Computed values

crystal & symmetry & case & method & remark & result & experiment \\
\hline
gamma-titanium aluminide & - & -0.5% strain applied along the [001] axis & EAM (force field) & - & energy relative to the unstrained cell 0.169 meV/atom; uniaxial stress, positive in tension -0.636 GPa & - \\
Ni$_2$CoHf$_3$Si$_3$ & P3m1, No. 156 & +1.5% strain applied along the [0001] axis & DFT-r2SCAN & - & lattice constant a 3.919 Å; lattice constant c 10.97 Å; density 9.057 g/cm³; mean distance to the nearest neighbour 2.436 Å; shortest distance from Ni to its first shell of neighbours 2.397 Å; longest distance from Ni to its first shell of neighbours 3.248 Å & - \\
magnesium acetylide & P4$_2$/mnm, No. 136 & - & vdW-DF-C09 & - & theoretical band gap 2.5 eV & - \\
PtBaSi$_3$ & I4mm, No. 107 & -1.5% (001) biaxial strain & revTPSS & - & density of states within about 0.2 eV of the Fermi level 0.314 states/eV per atom; energy relative to the unstrained cell 5.214 meV/atom; mean in-plane stress, positive in tension -3.025 GPa & - \\
InAg$_4$Sc$_5$ & P4/mmm, No. 123 & +2.25% (001) biaxial strain & SevenNet-l3i5 (machine-learned potential) & - & energy relative to the unstrained cell 2.777 meV/atom; mean in-plane stress, positive in tension 1.024 GPa & - \\
AgAu$_4$La & F-43m, No. 216 & - & PET-OMat-S (machine-learned potential) & - & shear modulus (Hill average) 19.32 GPa; Young's modulus (Hill average) 54.45 GPa; elastic constant C11 126.0 GPa; elastic constant C12 86.74 GPa; elastic constant C44 19.13 GPa; Poisson's ratio (Hill average) 0.409 & - \\
Ga$_2$Ba$_3$Ge$_2$ & Immm, No. 71 & +2.4% (001) biaxial strain & MACE-MPA-0 (machine-learned potential) & - & energy relative to the unstrained cell 7.123 meV/atom; mean in-plane stress, positive in tension 1.468 GPa & - \\
KB$_2$AsO$_6$ & R-3, No. 148 & - & DFT-HSE06 & - & formation energy -2.0 eV/atom & - \\
NiPt$_4$RuSi$_4$ & Amm2, No. 38 & - & HSE12s & - & volume 14 Å³/atom & - \\
LaSiBi$_2$ & P4/mmm, No. 123 & - & MS-PBEl & - & volume 27 Å³/atom & - \\
Hf$_4$CAs & I4$_1$md, No. 109 & - & DFT-PBEsol & - & theoretical band gap 0.0 eV & - \\
Hf2ZrO & Cc & - & DFT-PBEsol & - & density of states within about 0.2 eV of the Fermi level 0.353 states/eV per atom; shear modulus (Hill average) 76.05 GPa; Young's modulus (Hill average) 195.8 GPa; Poisson's ratio (Hill average) 0.287; longitudinal speed of sound in a polycrystal 4.740 km/s; transverse speed of sound in a polycrystal 2.590 km/s & - \\
ZnCd$_2$Mg$_2$S$_5$ & Cm, No. 8 & - & B1WC & - & theoretical band gap 3.0 eV & - \\
Ni$_5$PtCo$_4$ & C2/m, No. 12 & - & SevenNet-0 (machine-learned potential) & - & volume 11 Å³/atom & - \\
TiErSi & P4/nmm, No. 129 & +2.4% (110) biaxial strain & WC & - & spin polarisation near the Fermi level -84.70 %; largest spin moment on one atom 2.506 μB & unstrained TiErSi (P4/nmm): ordered moment 8.4 μB (for Er, 2 K, neutron powder diffraction) \\
bcc tin & - & - & DFT-r2SCAN & - & density of states within about 0.2 eV of the Fermi level 0.554 states/eV per atom; mean Fermi velocity 15.45 10⁵ m/s & - \\
Pb$_3$H$_4$Br$_2$ & P-3m1, No. 164 & - & DFT (LDA) & - & bulk modulus 32 GPa & - \\
Cu$_3$Pt$_2$Rh$_2$ & C2/m, No. 12 & - & DFT-r2SCAN & - & theoretical band gap 0.0 eV & - \\
TiNiSb$_2$O$_8$ & Cmmm, No. 65 & - & DFT-r2SCAN & - & volume 11 Å³/atom & - \\
CaNi3SiGe3O12 & R-3 & - & rSCAN & - & largest spin moment on one atom 1.671 μB & - \\
In$_5$AgAuCo$_5$ & Cm, No. 8 & - & SevenNet-l3i5 (machine-learned potential) & - & bulk modulus 97 GPa & - \\
Bi$_2$NiCoZr$_2$ & P-4m2, No. 115 & - & DFT-PBEsol & - & elastic constant C33 235.6 GPa; elastic constant C44 51.17 GPa; Poisson's ratio (Hill average) 0.290; longitudinal speed of sound in a polycrystal 4.528 km/s; transverse speed of sound in a polycrystal 2.463 km/s; elastic Debye temperature 303.7 K & - \\
CoFeEu$_6$C$_8$ & P-1, No. 2 & - & DFT-r2SCAN & - & theoretical band gap 0.0 eV & - \\
AlAgSr & P-62m, No. 189 & - & PET-MAD-S 1.6 (machine-learned potential) & without LO-TO splitting & highest zone-center phonon 234 cm-1 & - \\